According to r2SCAN+U, CuAlSiO<sub>4</sub> in R3, No. 146 has a bulk modulus of 129 GPa.
At the HSE06+D3 level, AsTeI in R3m, No. 160 shows a mean atomic volume of 29.9 Å³ per atom.
According to Eliashberg theory (on r2SCAN's linear response, with PBEsol's spin-orbit correction), ThSn4 in P4/mmm (spin-orbit: if heavy) has a r2SCAN-based isotropic Migdal–Eliashberg critical temperature corrected for spin-orbit interaction where applicable of 4.2 K, an anisotropic Eliashberg Tc with the r2SCAN functional (incl. SOC correction, if any) of 4.5 K, a r2SCAN e-ph coupling parameter λ (incl. SOC correction, if any) of 0.90, an α²F-weighted log-average phonon energy from r2SCAN, including any correction for SOC of 7.7 meV, a γ (r2SCAN, with SOC correction if any) of 13.84 mJ/(mol K²) and a clean-limit London penetration depth (r2SCAN, with any spin-orbit correction) of 56 nm.
According to r2SCAN, CsCl-type IrAl has a formation energy from the elements of -1.04 eV atom⁻¹. In experiments on IrAl (Pm-3m), the formation enthalpy is -185.5 kJ/mol (powder, direct synthesis calorimetry).
According to r2SCAN, the (11-22) surface of CaGe2 in P-3m1 has a γ<sub>surf</sub> of 0.70 J/m2.
According to r2SCAN+U, SrSeF(001) surface in C2/m, No. 12 has an ionization energy of 6.15 eV.
At the G₀W₀@r2SCAN level, Cd<sub>2</sub>AuAlS<sub>4</sub> in I-42m, No. 121 shows a G0W0 quasiparticle lifetime of electrons 15 eV above the conduction band minimum of 0.68 fs.
At the r2SCAN level, the (201) surface of Al4Zr3O12 in P4/nbm shows a γ<sub>surf</sub> of 1.47 J/m2.